In experiments on ZnS2 (Pa-3), a = 5.954 Å (pyrite, synthesized under high pressure).
Task: estimate the DFT (PBEsol) result for pyrite-type ZnS₂.
Answer: lattice constant a 5.889 Å

Experimentally, La10OSe14 (I41/acd) has a volume of 26.70 Å³/atom (293 K, diffraction).
Task: estimate the DFT (LDA) result for La₁₀OSe₁₄ in I4₁/acd, No. 142.
Answer: volume 25.2 Å³/atom